Calculated properties

At the optB86b-vdW level, BaTe<sub>2</sub>Cl in Cmcm, #63 shows a net magnetic moment of 0.0 μB per atom.
At the DFT (PBE) level, Ti2Ni5Pd in Cmcm shows a net magnetic moment of 0.0 μB per atom.
According to DFT (PBEsol), ZrPd<sub>2</sub>Zn in Fm-3m, #225 (compare: structure) has a volume in PBEsol of 15.96 Å³ per atom and a formation energy in PBEsol of -0.658 eV per atom.
According to r2SCAN+rVV10, Sc<sub>2</sub>ClF<sub>5</sub> in P2/m, #10 has a volume of 18 Å³ per atom.
At the DFT (r2SCAN) level, SrLuScO4 in Cmc21 shows a net magnetic moment of 0.0 μB per atom.
At the DD-r2SCANH with spin-orbit coupling level, scheelite LuPO<sub>4</sub> shows a computed band gap of 9.4 eV. In experiments on LuPO4 (I41/amd), the band gap is 8.27 eV (approximate).
At the PBE+D3 level, NH<sub>4</sub>HPI<sub>3</sub> in P-1, #2 shows a net magnetic moment of 0.0 μB per atom.
At the r2SCAN+rVV10 level, BaNbS<sub>3</sub> in P6<sub>3</sub>/mmc, #194 shows a net magnetic moment of 0.0 μB per atom.
At the DFT (r2SCAN) level, La<sub>2</sub>Ta<sub>17</sub> in I4/mmm, #139 shows a density of 14.82 g/cm³, a cohesive energy of 7.45 eV/atom and a states at Fermi level of 1.38 per eV per atom.
According to DFT (r2SCAN), Zr<sub>2</sub>BAs in R-3m, #166 has a formation energy of -1.0 eV per atom.
At the DFT (PBE) level, Ni<sub>2</sub>Be<sub>3</sub>B<sub>2</sub> in C2/c, #15 shows a net magnetic moment of 0.0 μB per atom.
According to a learned potential, on a structure that the potential relaxed and DFT didn't, MnTi<sub>5</sub>Sb<sub>2</sub>O<sub>16</sub> in Pmmm, #47 has a volume by a learned potential, on a structure that it relaxed and DFT didn't of 10.70 Å³ per atom, a formation energy by a learned potential, on a structure that it relaxed and DFT didn't of -2.689 eV per atom and an energy above rivals by a learned potential, on a structure that it relaxed and DFT didn't of 33 meV per atom.
According to DFT (PBE), ScIr<sub>2</sub>Ga in I4/mmm, #139 has a density of 13.50 g/cm³, an energy above competing phases of 19 meV/atom, a cohesive energy of 6.11 eV/atom and a states at Fermi level of 0.15 per eV per atom.
At the DFT (r2SCAN) level, YbZnSn in P6<sub>3</sub>mc, #186 shows a density of 8.69 g/cm³, an energy above competing phases of -81 meV/atom, a cohesive energy of 2.86 eV/atom and a states at Fermi level of 0.30 per eV per atom.
At the hybrid DFT (HSE06) level, BaCaN<sub>2</sub>H<sub>2</sub> in I4/mcm, #140 shows a computed least direct gap of 3.00 eV and a density of 4.21 g/cm³.
According to r2SCAN+U, CoO in Cmc21 has a volume of 12 Å³ per atom. Measurements on CoO (Fm-3m) find a volume of 9.68 Å³/atom (diffraction).
At the DFT (r2SCAN) level, Mg<sub>3</sub>Fe<sub>3</sub>Ti<sub>2</sub>O<sub>12</sub> in P1, #1 shows a volume of 10 Å³ per atom.
According to DFT (r2SCAN), half-Heusler GdPtSb has an energy given off on taking up O2 of 8.50 eV per molecule and a mass that the first step takes up as O2 of 4.2 %.
At the r2SCAN+U+rVV10 level, CoCrI<sub>4</sub> in P2<sub>1</sub>2<sub>1</sub>2, #18 shows a formation energy of -0.4 eV per atom.
According to DFT (PBEsol), BaGdThAs3 in P3m1 (compare: mixture) has a volume in PBEsol of 28.62 Å³ per atom, a formation energy in PBEsol of -1.348 eV per atom and a largest moment on an atom in PBEsol of 6.93 μB.
According to DFT (r2SCAN), GdMg<sub>6</sub>Rh<sub>3</sub> in P6/mmm, #191 has a volume of 19 Å³ per atom.
According to DFT (r2SCAN), Mo<sub>2</sub>N in Fd-3m, #227 has a density of 9.52 g/cm³, a cohesive energy of 5.63 eV/atom and a states at Fermi level of 0.57 per eV per atom. As measured, Mo2N (cubic, Fm-3m) has a density of 9.46 g/cm³ (298 K).
According to PBEsol+DMFT at 600 K with a fixed double counting, La<sub>2</sub>Fe<sub>5</sub>Ni<sub>12</sub> in R-3m, #166 (double counting: fixed, kelvin: 600) has a magnetic ions' share of the states at the poorer edge of the gap by DMFT, taken as 0 if there is no gap or a wide band sets it of 0.0 %.
According to hybrid DFT (HSE06), KHS in P4/nmm, #129 has a computed least direct gap of 4.53 eV.